| crystal | space group | case | theory | remark | volume per atom [Å^3/atom] | experimental value |
|---|---|---|---|---|---|---|
| ZrTi3O8 | Pm | +1% uniaxial strain along [100] | rigid-ion Morse (force field) | - | 17.9 | - |
| titanium molybdenum nitride (TiMo3N4) | P2/m, No. 10 | -2.4% biaxial strain in the (100) plane | PBEsol | - | 9.4 | - |
| In6P5As | C222, No. 21 | - | PET-OMAD-S (machine-learned potential) | - | 25.9 | - |
| Sr2Zr2P3Cl3 | Amm2, No. 38 | at 2 GPa | PET-OMAD-S (machine-learned potential) | - | 22.4 | - |
| intermetallic PdAu2Bi | P3m1, No. 156 | at 8 GPa | MACE-MPA-0 (machine-learned potential) | - | 19.3 | - |
| Sc3BPb | Pm-3m, No. 221 | - | LDA | - | 19.1 | volume 19.75 Å³/atom (diffraction) |
| PdFe | P4/mmm | - | PBEsol | - | 13.1 | - |
| intermetallic TiNbMo2 | Imm2, No. 44 | - | PET-OMat-S (machine-learned potential) | - | 16.5 | - |
| antifluorite potassium hexabromoosmate(IV) | - | - | PBEsol | - | 29.5 | volume 30.35 Å³/atom (diffraction) |
| ε-Cu3Sn | Pmmn, No. 59 | +2.4% biaxial strain in the (001) plane | PBEsol | - | 14.1 | unstrained Cu3Sn (Pmmn): volume 14.05 Å³/atom (diffraction) |
| sodium lithium manganese oxide (NaLiMn2O4) | P2, No. 3 | -2% uniaxial strain along [001] | PBEsol | - | 9.8 | - |
| Ge3Si3N8 | R3, No. 146 | - | PBEsol | - | 10.6 | - |
| Zr3GeO8 | Pmmm | +2% uniaxial strain along [010] | rigid-ion Morse (force field) | - | 12.2 | unstrained Zr3GeO8 (I-42m): volume 10.91 Å³/atom (diffraction) |
| β-quartz silicon dioxide | - | +0.75% uniaxial strain along [1-100] | PET-OMat-S (machine-learned potential) | - | 14.1 | unstrained SiO2 (P6222): volume 13.23 Å³/atom (diffraction) |
| gray antimony (Sb) | - | +2% biaxial strain in the (0001) plane | SevenNet-0 (machine-learned potential) | - | 32.7 | unstrained Sb (R-3m): volume 30.14 Å³/atom (diffraction) |
| molybdenum tungsten nitride (Mo3W5N8) | C2/m, No. 12 | - | PET-OMat-S (machine-learned potential) | doubtful: the cells may differ in a second way, such as a distortion that only some of them made, so their differences needn't come from the stated change | 10.1 | - |
| Ruddlesden-Popper Ba2SnO4 | I4/mmm | - | BLYP | - | 17.9 | volume 16.17 Å³/atom (diffraction) |
| Sr2Mn2SiGe | Pmm2, No. 25 | - | PBEsol | - | 23.9 | - |
| Ga4AlP5 | Cm | - | GFN1-xTB (tight binding) | - | 22.3 | - |
| Zn5Se2Te3 | R3m, No. 160 | -3.6% biaxial strain in the (0001) plane | MACE-MPA-0 (machine-learned potential) | - | 26.0 | - |
| palladium chromium oxide (PdCrO2) | C2/m, No. 12 | - | PBE | - | 11.4 | - |
| Ta2Si | I4/mcm | - | PET-OMat-S (machine-learned potential) | - | 16.2 | - |
| Fe5Ni | Cmmm | +0.75% biaxial strain in the (001) plane | EAM (force field) | - | 11.4 | - |
| lithium tin carbide (Li2Sn2C3) | R3m, No. 160 | +1.6% biaxial strain in the (0001) plane | PET-OMAD-S (machine-learned potential) | - | 14.2 | - |